Computed values

NiAs-type PtSn in P63/mmc
functional: PET-MAD-S 1.6 (machine-learned potential)
formation energy: -0.6 eV per atom
expt.: formation enthalpy -117 kJ/mol (NiAs type, 298 K)

W3MoGeSi7 in Imm2
functional: PBEsol
formation energy: -0.4 eV per atom

InBN<sub>2</sub> in #156
functional: revPBE
formation energy: 0.2 eV per atom

ordered In<sub>0.5</sub>Al<sub>1.5</sub>O<sub>3</sub> in #146
functional: PBEsol
formation energy: -2.7 eV per atom

NiCs<sub>4</sub>Ge<sub>2</sub>O<sub>7</sub> in #2
functional: PBE+U
formation energy: -1.9 eV per atom

SiC in #187
functional: LAK
remark: doubtful: it includes the strain energy of another functional's geometry
formation energy: 1.3 eV per atom
expt.: SiC (phase not stated): formation enthalpy -0.338 eV/atom (298 K, marked uncertain)

W3Ti5Si6Ge2 in Pmm2
functional: PET-MAD-S 1.6 (machine-learned potential)
formation energy: -0.3 eV per atom

HoNi₄In₄Ga₄ in I4/mmm, No. 139
functional: PBE
formation energy: -0.2 eV per atom

rubidium cadmium bromide RbCdBr<sub>3</sub> in #186
functional: rSCAN
formation energy: -1.5 eV per atom
expt.: RbCdBr3 (Pnma): formation enthalpy -727 kJ/mol (by solution calorimetry)

Zr-Cu-Au-In compound Zr<sub>2</sub>CuAuIn in #65
functional: AM05
remark: doubtful: it includes the strain energy of another functional's geometry
formation energy: -0.4 eV per atom

Cu-Au-Sn-Bi compound CuAuSn<sub>6</sub>Bi<sub>2</sub> in #5
functional: PBE
remark: doubtful: it includes the strain energy of another functional's geometry
formation energy: 0.1 eV per atom

Ba2ScTaO6 in P4/mmm
functional: PBEsol
formation energy: -3.3 eV per atom

magnesium tin sulfide MgSnS<sub>2</sub> in #123
functional: r2SCAN
remark: doubtful: it includes the strain energy of another functional's geometry
formation energy: -0.9 eV per atom

ordered Mg<sub>0.125</sub>Cd<sub>0.25</sub>Zn<sub>0.625</sub>Te in #156
functional: PBE
formation energy: -0.5 eV per atom

vanadium molybdenum sulfide VMoS<sub>5</sub> in #107
functional: PBEsol
formation energy: -0.2 eV per atom

platinum tin niobium sulfide PtSn<sub>2</sub>Nb<sub>2</sub>S<sub>10</sub> in #8
functional: PET-OMAD-S+D3(BJ) (machine-learned potential)
formation energy: -0.7 eV per atom

Zn<sub>6</sub>S<sub>3</sub>Te<sub>2</sub>Se in #157
functional: PBEsol
remark: doubtful: it includes the strain energy of another functional's geometry
formation energy: -0.6 eV per atom

tantalum niobium selenide TaNbSe<sub>5</sub> in #1
functional: r2SCAN+D3(BJ)-ATM
formation energy: -0.6 eV per atom

Hg<sub>2</sub>AsI in #160
functional: SevenNet-0 (machine-learned potential)
formation energy: -0.2 eV per atom

Gd-Hg-Tl compound GdHgTl in #194
functional: MACE-MPA-0 (machine-learned potential)
formation energy: -0.3 eV per atom

Al2AsN in Cm
functional: revTPSS
remark: doubtful: it includes the strain energy of another functional's geometry
formation energy: -0.8 eV per atom

Na<sub>6</sub>PBi in #187
functional: PET-MAD-S 1.6 (machine-learned potential)
formation energy: -0.5 eV per atom

AsBiSe<sub>2</sub>Te in #160
functional: optB88-vdW
remark: doubtful: it includes the strain energy of another functional's geometry
formation energy: -0.2 eV per atom

tin selenide SnSe in #194
functional: rev-vdW-DF2
formation energy: -0.4 eV per atom
expt.: SnSe (Pnma): formation enthalpy -89.96 kJ/mol

TaWC2 in R-3m
functional: SCAN
remark: doubtful: it includes the strain energy of another functional's geometry
formation energy: -0.1 eV per atom

Sb<sub>2</sub>AlNP<sub>2</sub> in #156
functional: MACE-MPA-0 (machine-learned potential)
remark: doubtful: it relaxed to a cell whose proportions differ from the given one's by over 8%
formation energy: 0.1 eV per atom

ferroelectric LiTaO3 in R3c
functional: PBE
formation energy: -2.7 eV per atom
expt.: formation enthalpy -1419.2 kJ/mol (hexagonal, 298 K)

Ag-Mg-Pb compound Ag<sub>2</sub>MgPb in #194
functional: PBEsol
formation energy: 0.2 eV per atom

Hf₃NbAlSi₃ in Pm, No. 6
functional: LDA
formation energy: -0.8 eV per atom

Be-Pd compound Be<sub>2</sub>Pd<sub>3</sub> in #69
functional: rVV10
remark: doubtful: it includes the strain energy of another functional's geometry
formation energy: -0.5 eV per atom

perovskite NiKF<sub>3</sub>
functional: PBE
formation energy: -2.2 eV per atom

ordered Sn<sub>0.4</sub>Ge<sub>0.6</sub>Te in #12
functional: PBEsol
formation energy: -0.2 eV per atom